DFT results

Formula & Symmetry & Case & measured & Method & Remark & Calculated smallest direct gap [eV] \\
\hline
MoSeTe & P6$_{3}$mc & nanosheet, 2L & - & HSE06@PBE & - & 1.312 \\
Ge$_{4}$H & - & nanosheet, Br-terminated in place of the outermost H & - & SCAN & - & 0.372 \\
InGaSeTe & R3m & nanosheet, 3L & - & HSE06@PBE & - & 0.728 \\
Pb2SeTe & R-3m & (11-20) surface, 6.6 Å film & bulk PbSe0.5Te0.5 (alloy, Fm-3m): band gap = 0.3 eV (300 K, optical gap) & BLYP & doubtful: the gap is so narrow that the bands may be crossed or inverted & 0.299 \\